DFT results

When Ag2CaGe2 [No. 139] (compare: mixture) is calculated with PBEsol, the V_PBEsol is 19.84 Å³/atom and the PBEsol formation energy is -0.351 eV per atom. As measured, it has a volume of 20.49 Å³/atom (diffraction).